When tetragonal Mn2NiIr (space group I-4m2) is calculated with r2SCAN, the ħω_p is 3.39 eV, the rms Fermi velocity ⟨v_F²⟩^(1/2) is 3.36 ×10⁵ m/s, the product of electrical resistivity ρ and carrier mean free path λ is 15.9 ×10⁻¹⁶ Ω m², the smallest principal plasma frequency is 2.35 eV, the ω_p,max is 3.80 eV and the ρ_0λ along the best axis is 12.8 ×10⁻¹⁶ Ω m². We ran r2SCAN on tetragonal Ca2Ni7ZnAs3 (space group I-4m2) and found that its enthalpy of formation is -0.52 eV per atom. When orthorhombic indium(III) sulfide (In2S3) (space group Fddd) is calculated with r2SCAN, the cell volume per atom is 23.1 Å³ per atom. Experiment gives In2S3 (R-3c) a volume of 21.83 Å³/atom (diffraction). When hexagonal Zr4ZnGaN2 (space group P-6m2) is calculated with r2SCAN, the enthalpy of formation is -1.17 eV per atom. When hexagonal CoAl3 (space group P6_3/mmc) is calculated with r2SCAN, the density of states at the Fermi level is 0.17 per eV per atom. We ran r2SCAN on tetragonal EuCu4P3 (space group P4/mmm) and found that its ħω_p is 3.72 eV, its rms Fermi velocity ⟨v_F²⟩^(1/2) is 5.13 ×10⁵ m/s, its product of electrical resistivity ρ and carrier mean free path λ is 19.3 ×10⁻¹⁶ Ω m², its smallest principal plasma frequency is 3.56 eV, its ω_p,max is 3.79 eV and its ρ_0λ along the best axis is 18.7 ×10⁻¹⁶ Ω m². When monoclinic CsLaSiSe4 (space group P2_1) is calculated with r2SCAN+rVV10, the average Bader charge of Cs is 0.82 e, the average Bader charge of La is 1.88 e, the average Bader charge of Si is 2.25 e and the average Bader charge of Se is -1.24 e. When IrCu2 (space group C2/m) is calculated with r2SCAN, the DOS at the Fermi level (SOC included) is 0.52 per eV per atom and the cohesive energy with SOC is 4.68 eV per atom. We ran r2SCAN on tetragonal tin(II) oxysulfate (Sn2O(SO4)) (space group P-42_1c) and found that its d_NN(S–O) is 1.47 Å and its d_NN(Sn–O) is 2.14 Å. When monoclinic Sr4LaO(BO3)3 (space group Cm) is calculated with r2SCAN, the band gap pressure coefficient is 53.2 meV/GPa, the computed ∂E_g/∂(ln V) is -4.87 eV, the computed dE_g^dir/d ln V is -4.87 eV and the modulus of hydrostatic compression is 91.6 GPa. We ran r2SCAN+rVV10 on FeTaTe2 (space group Cm) and found that its stiffness matrix element C44 is 9.5 GPa, its stiffness matrix element C55 is 8.8 GPa, its stiffness matrix element C66 is 35.7 GPa, its stiffness matrix element C15 is -2.2 GPa, its stiffness matrix element C25 is 1.8 GPa and its stiffness matrix element C35 is 0.0 GPa. When Pd3Te2 (space group Cmcm) is calculated with r2SCAN, the bulk modulus K is 115 GPa. We ran r2SCAN on orthorhombic LaNiZn3 (space group Cmcm) and found that its per-atom electron population of the occupied La(5d) states is 2.8, its occupied La 5d band centre relative to E_F is -2.18 eV, its per-atom electron population of the occupied La(4f) states is 0.2, its occupied La 4f band centre relative to E_F is -1.45 eV, its per-atom electron population of the occupied Ni(3d) states is 9.0 and its occupied Ni 3d band centre relative to E_F is -1.69 eV. We ran r2SCAN on lautarite calcium iodate (space group P2_1/c) and found that its m_e* is 2.90 m₀. We ran r2SCAN on CrAl5 (space group R-3c) and found that its ħω_p is 3.30 eV, its rms Fermi velocity ⟨v_F²⟩^(1/2) is 4.35 ×10⁵ m/s, its product of electrical resistivity ρ and carrier mean free path λ is 22.2 ×10⁻¹⁶ Ω m², its smallest principal plasma frequency is 3.08 eV, its ω_p,max is 3.71 eV and its ρ_0λ along the best axis is 17.6 ×10⁻¹⁶ Ω m². We ran r2SCAN on monoclinic ZrAu6In (space group C2/m) and found that its enthalpy of formation is -0.33 eV per atom. When Pd7Cu4Au (space group P-3m1) is calculated with r2SCAN, the 450 nm reflectance is 54 %, the 550 nm reflectance is 60 %, the 633 nm reflectance is 64 % and the 650 nm reflectance is 65 %. We ran r2SCAN on orthorhombic CaGaP (space group Pnma) and found that its calcium electric field gradient (V_zz) is 1.66 ×10²¹ V/m², its (V_xx − V_yy)/V_zz at the Ca site is 0.16, its magnitude of the Ca quadrupole coupling constant is 1.64 MHz, its position of the highest-frequency peak in the calcium NQR spectrum is 0.350 MHz, its gallium electric field gradient (V_zz) is 7.03 ×10²¹ V/m² and its (V_xx − V_yy)/V_zz at the Ga site is 0.52. When orthorhombic ZrGeSeS3 (space group Cmc2_1) is calculated with r2SCAN+rVV10 shifted to the HSE06 gap, the long-wavelength limit of the optical refractive index n_∞ is 2.87, the ε_inf is 8.24, the index of refraction at 589 nm is 3.39, the optical anisotropy Δn in the long-wavelength limit is 0.319, the refractive-index anisotropy at 589 nm is 0.875 and the direct absorption onset at α = 1 μm⁻¹ is 1.56 eV. We ran r2SCAN+rVV10 on trigonal Ba3Au2Zn2As4 (space group P-3m1) and found that its cell volume per atom is 25.8 Å³ per atom. We ran r2SCAN+rVV10 shifted to the HSE06 gap on monoclinic manganese antimony telluride (MnSb2Te4) (space group C2/m) and found that its computed E_onset − E_g is 0.23 eV, its direct absorption onset at α = 10 μm⁻¹ is 1.38 eV, its absorption coefficient at 589 nm from direct transitions is 53 per μm and its ideal solar cell efficiency η (thickness L = 0.5 μm, direct absorption) is 25.8 %. When Sr2Pd4InBi3 (space group P-4m2) is calculated with r2SCAN+rVV10, the ⟨V_Bader⟩(Sr) is 20.3 Å3, the ⟨V_Bader⟩(Pd) is 23.9 Å3, the ⟨V_Bader⟩(In) is 23.3 Å3 and the ⟨V_Bader⟩(Bi) is 28.4 Å3. We ran r2SCAN on trigonal Cr2Al (space group P-3m1) and found that its density of states at the Fermi level is 0.044 per eV per atom. We ran r2SCAN on CaNiRhP2 (space group I4/mmm) and found that its real part of the dielectric function at 633 nm is -5.6 and its dielectric loss factor ε″ at 633 nm wavelength is 19. We ran HSE06 on triclinic C26H40FeN2O2 (space group P-1) and found that its computed E_gap is 5.02 eV. When tetragonal Ca3Pd5Zn2 (space group P4/mbm) is calculated with r2SCAN, the average Bader charge of Ca is 1.38 e, the average Bader charge of Pd is -0.90 e and the average Bader charge of Zn is 0.17 e. When monoclinic AuSn3P (space group P2_1/m) is calculated with r2SCAN+rVV10, the hyperbolic bandwidth is 0.00 eV and the average interband ε₂ between 800 and 2500 nm is 42. We ran r2SCAN on orthorhombic ScFeAl (space group Imma) and found that its L* value is 78, its colour parameter a* is 0.00, its yellowness (b*) is 5 and its CIE 1976 a,b chroma is 5. When tetragonal Co2NiGaN (space group P4/mmm) is calculated with r2SCAN, the d_NN(Co–N) is 1.86 Å, the d_NN(Ni–N) is 1.89 Å and the d_NN(Ni–Ga) is 2.62 Å. We ran r2SCAN shifted to the HSE06 gap on orthorhombic MnScInS3 (space group Pnma) and found that its refractive index at 589 nm for light polarized along a is 3.83, its refractive index n along [010] at λ = 589 nm is 3.79 and its refractive index n in the crystallographic c direction at λ = 589 nm is 3.17. We ran r2SCAN on orthorhombic MgIr6Al5 (space group Immm) and found that its average Bader charge of Mg is 1.63 e, its average Bader charge of Ir is -2.16 e and its average Bader charge of Al is 2.27 e. We ran r2SCAN on tetragonal NiZnGe (space group P4/nmm) and found that its per-atom electron population of the occupied Ge(4p) states is 3.4 and its occupied Ge 4p band centre relative to E_F is -3.67 eV.